Simulation summary

[r2SCAN+rVV10] Cd2SSeSn2Te2 [Pm]: density ρ = 6.292 g/cm3, average nearest-neighbor distance = 2.799 angstrom, lattice parameter along the a axis = 4.344 angstrom, unit-cell edge length b = 4.255 angstrom, length of lattice vector c = 11.83 angstrom, β (conventional cell) = 90.02 deg
[r2SCAN] MoSi2-type Ti2Zn: density ρ = 5.542 g/cm3, average nearest-neighbor distance = 2.748 angstrom, lattice parameter along the a axis = 3.023 angstrom, length of lattice vector c = 10.57 angstrom, average bond length from Zn to its 8 closest atoms = 2.748 angstrom [experimental value: a = 3.04, c = 10.7 Å (MoSi2 type)]
[r2SCAN] Ni4SnBiSb2 [Pmm2], 1 + 1 superlattice: density ρ = 9.806 g/cm3, average nearest-neighbor distance = 2.593 angstrom, lattice parameter along the a axis = 3.573 angstrom, unit-cell edge length b = 3.914 angstrom, length of lattice vector c = 9.758 angstrom, average bond length from Sn to its 7 closest atoms = 2.702 angstrom
[r2SCAN] TaCuNiPd [Pmm2], 2 + 2 superlattice: density ρ = 12.55 g/cm3, average nearest-neighbor distance = 2.598 angstrom, lattice parameter along the a axis = 4.427 angstrom, unit-cell edge length b = 10.69 angstrom, length of lattice vector c = 4.580 angstrom, average bond length from Ni to its 12 closest atoms = 2.661 angstrom
[r2SCAN] AsNbSi [P4/nmm]: density ρ = 6.704 g/cm3, average nearest-neighbor distance = 2.611 angstrom, lattice parameter along the a axis = 3.501 angstrom, length of lattice vector c = 7.917 angstrom, average bond length from Si to its 8 closest atoms = 2.572 angstrom [experimental value: a = 3.491, c = 7.899 Å (diffraction)]
[r2SCAN] TiAlB4 [P6/mmm], 2 + 2 superlattice: density ρ = 3.848 g/cm3, average nearest-neighbor distance = 1.939 angstrom, lattice parameter along the a axis = 3.002 angstrom, length of lattice vector c = 13.06 angstrom, average bond length from Ti to its 12 closest atoms = 2.391 angstrom, average bond length from Al to its 12 closest atoms = 2.372 angstrom
[PBEsol] AgAl4CoNiPt [Pmmm], superlattice with 1/1 periodicity: density ρ = 8.288 g/cm3, average nearest-neighbor distance = 2.520 angstrom, lattice parameter along the a axis = 2.878 angstrom, unit-cell edge length b = 5.875 angstrom, length of lattice vector c = 6.262 angstrom, average bond length from Pt to its 14 closest atoms = 2.807 angstrom
[r2SCAN] Ge2HfO8Ti [I-4], superlattice with 1/1 periodicity: density ρ = 7.000 g/cm3, average nearest-neighbor distance = 1.823 angstrom, lattice parameter along the a axis = 4.779 angstrom, length of lattice vector c = 10.38 angstrom, average bond length from Hf to its 8 closest atoms = 2.171 angstrom, average bond length from Ti to its 8 closest atoms = 2.120 angstrom
[r2SCAN] GeSiY2 [Amm2], superlattice with 1/1 periodicity: density ρ = 5.214 g/cm3, average nearest-neighbor distance = 2.773 angstrom, lattice parameter along the a axis = 3.888 angstrom, unit-cell edge length b = 4.287 angstrom, length of lattice vector c = 10.64 angstrom, average bond length from Si to its 2 closest atoms = 2.583 angstrom
[r2SCAN] AlNbTaW [P4mm], superlattice with 3/3 periodicity: density ρ = 11.94 g/cm3, average nearest-neighbor distance = 2.796 angstrom, lattice parameter along the a axis = 3.335 angstrom, length of lattice vector c = 18.18 angstrom, average bond length from Ta to its 14 closest atoms = 2.985 angstrom, average bond length from Nb to its 14 closest atoms = 2.989 angstrom
[PBEsol] Fe3PdPt [I4mm]: density ρ = 12.16 g/cm3, average nearest-neighbor distance = 2.488 angstrom, lattice parameter along the a axis = 2.827 angstrom, length of lattice vector c = 16.03 angstrom, average bond length from Fe to its 11 closest atoms = 2.572 angstrom
[r2SCAN] AlGaGeLaZn [P4mm], superlattice with 2/2 periodicity: density ρ = 6.198 g/cm3, average nearest-neighbor distance = 2.659 angstrom, lattice parameter along the a axis = 4.368 angstrom, length of lattice vector c = 20.98 angstrom, average bond length from Al to its 8 closest atoms = 2.842 angstrom, average bond length from Ga to its 8 closest atoms = 2.833 angstrom
[r2SCAN] Fe6MoW [C2/m], superlattice with 2/2 periodicity (remark: doubtful): density ρ = 10.14 g/cm3, average nearest-neighbor distance = 2.506 angstrom, lattice parameter along the a axis = 8.290 angstrom, unit-cell edge length b = 5.884 angstrom, length of lattice vector c = 8.256 angstrom, β (conventional cell) = 90.24 deg
[r2SCAN] CaCu4O6Pb [P21/m], superlattice with 2/2 periodicity: density ρ = 6.276 g/cm3, average nearest-neighbor distance = 1.938 angstrom, lattice parameter along the a axis = 3.774 angstrom, unit-cell edge length b = 10.38 angstrom, length of lattice vector c = 8.074 angstrom, β (conventional cell) = 90.37 deg
[PBEsol] MgZnC [R-3m], 2 + 2 superlattice: density ρ = 4.614 g/cm3, average nearest-neighbor distance = 2.265 angstrom, lattice parameter along the a axis = 3.714 angstrom, length of lattice vector c = 18.38 angstrom, average bond length from Mg to its 4 closest atoms = 2.282 angstrom, average bond length from Zn to its 4 closest atoms = 2.282 angstrom
[r2SCAN+D3(BJ)] NbS4Ta [P-6m2], superlattice with 3/3 periodicity: density ρ = 5.795 g/cm3, average nearest-neighbor distance = 2.469 angstrom, lattice parameter along the a axis = 3.326 angstrom, length of lattice vector c = 36.09 angstrom, average bond length from Ta to its 6 closest atoms = 2.468 angstrom, average bond length from Nb to its 6 closest atoms = 2.470 angstrom
[r2SCAN] Al2AsInNP [Pm], superlattice with 1/1 periodicity: density ρ = 4.127 g/cm3, average nearest-neighbor distance = 2.182 angstrom, lattice parameter along the a axis = 6.597 angstrom, unit-cell edge length b = 3.805 angstrom, length of lattice vector c = 9.254 angstrom, β (conventional cell) = 90.02 deg
[r2SCAN] LuHfMnNi2 [Pmmn], 2 + 2 superlattice: density ρ = 10.51 g/cm3, average nearest-neighbor distance = 2.521 angstrom, lattice parameter along the a axis = 5.249 angstrom, unit-cell edge length b = 7.735 angstrom, length of lattice vector c = 8.184 angstrom, average bond length from Hf to its 15 closest atoms = 3.029 angstrom
[r2SCAN] Nb2Ta2Co6AgIr [R3m], 1 + 1 superlattice: density ρ = 12.32 g/cm3, average nearest-neighbor distance = 2.510 angstrom, lattice parameter along the a axis = 4.802 angstrom, length of lattice vector c = 24.32 angstrom, average bond length from Ir to its 6 closest atoms = 2.426 angstrom, average bond length from Ag to its 6 closest atoms = 2.484 angstrom
[r2SCAN] CaCo4Ga4Sr [P2/c], superlattice with 2/2 periodicity: density ρ = 6.076 g/cm3, average nearest-neighbor distance = 2.471 angstrom, lattice parameter along the a axis = 5.565 angstrom, unit-cell edge length b = 10.04 angstrom, length of lattice vector c = 6.869 angstrom, β (conventional cell) = 113.9 deg
[r2SCAN] AlBGa2P3Sb [P3m1], superlattice with 2/2 periodicity: density ρ = 4.064 g/cm3, average nearest-neighbor distance = 2.288 angstrom, lattice parameter along the a axis = 3.802 angstrom, length of lattice vector c = 25.58 angstrom, average bond length from Al to its 4 closest atoms = 2.383 angstrom, average bond length from B to its 4 closest atoms = 2.238 angstrom
[PBEsol] FeCoNiPt [Pm], 2 + 2 superlattice: density ρ = 12.84 g/cm3, average nearest-neighbor distance = 2.468 angstrom, lattice parameter along the a axis = 7.178 angstrom, unit-cell edge length b = 3.642 angstrom, length of lattice vector c = 7.290 angstrom, β (conventional cell) = 90.03 deg
[r2SCAN] AgIr2Mo2PtW2 [Pmm2], superlattice with 1/1 periodicity: density ρ = 17.02 g/cm3, average nearest-neighbor distance = 2.748 angstrom, lattice parameter along the a axis = 2.759 angstrom, unit-cell edge length b = 4.476 angstrom, length of lattice vector c = 9.852 angstrom, average bond length from Mo to its 12 closest atoms = 2.780 angstrom
[HSE06] Cd3MgSe2S2 [R3m], 2 + 2 superlattice: density ρ = 4.567 g/cm3, average nearest-neighbor distance = 2.549 angstrom, lattice parameter along the a axis = 4.220 angstrom, length of lattice vector c = 41.27 angstrom, average bond length from S to its 4 closest atoms = 2.551 angstrom, average bond length from Se to its 4 closest atoms = 2.615 angstrom
[r2SCAN+D3(BJ)] HfSeTe [P-3m1]: density ρ = 7.631 g/cm3, average nearest-neighbor distance = 2.734 angstrom, lattice parameter along the a axis = 3.858 angstrom, length of lattice vector c = 13.00 angstrom, average bond length from Hf to its 6 closest atoms = 2.771 angstrom
[r2SCAN] Au2Cu3Zn3 [Pmmm], superlattice with 1/1 periodicity: density ρ = 11.69 g/cm3, average nearest-neighbor distance = 2.650 angstrom, lattice parameter along the a axis = 3.668 angstrom, unit-cell edge length b = 3.892 angstrom, length of lattice vector c = 7.767 angstrom, average bond length from Cu to its 12 closest atoms = 2.693 angstrom
[PBEsol] BiSbTe2U2 [P21/m], superlattice with 2/2 periodicity: density ρ = 10.77 g/cm3, average nearest-neighbor distance = 3.086 angstrom, lattice parameter along the a axis = 8.609 angstrom, unit-cell edge length b = 4.293 angstrom, length of lattice vector c = 8.864 angstrom, β (conventional cell) = 90.01 deg
[r2SCAN] AgIr2PtW4 [Pmm2]: density ρ = 19.34 g/cm3, average nearest-neighbor distance = 2.756 angstrom, lattice parameter along the a axis = 2.763 angstrom, unit-cell edge length b = 4.488 angstrom, length of lattice vector c = 9.850 angstrom, average bond length from W to its 12 closest atoms = 2.784 angstrom
[r2SCAN] Zr4CoIr [I422]: density ρ = 8.761 g/cm3, average nearest-neighbor distance = 2.764 angstrom, lattice parameter along the a axis = 6.423 angstrom, length of lattice vector c = 5.661 angstrom, average bond length from Ir to its 10 closest atoms = 2.777 angstrom
[r2SCAN] AlSiTa [P21/m], superlattice with 4/4 periodicity: density ρ = 8.497 g/cm3, average nearest-neighbor distance = 2.592 angstrom, lattice parameter along the a axis = 8.675 angstrom, unit-cell edge length b = 3.641 angstrom, length of lattice vector c = 11.68 angstrom, β (conventional cell) = 90.32 deg
[r2SCAN] BeCu2S2Se2Si [Amm2], superlattice with 1/1 periodicity: density ρ = 4.411 g/cm3, average nearest-neighbor distance = 2.207 angstrom, lattice parameter along the a axis = 3.697 angstrom, unit-cell edge length b = 7.255 angstrom, length of lattice vector c = 10.84 angstrom
[r2SCAN] LiPdAu [Imma], 1 + 1 superlattice: density ρ = 9.606 g/cm3, average nearest-neighbor distance = 2.782 angstrom, lattice parameter along the a axis = 5.271 angstrom, unit-cell edge length b = 5.422 angstrom, length of lattice vector c = 7.508 angstrom, average bond length from Pd to its 6 closest atoms = 2.655 angstrom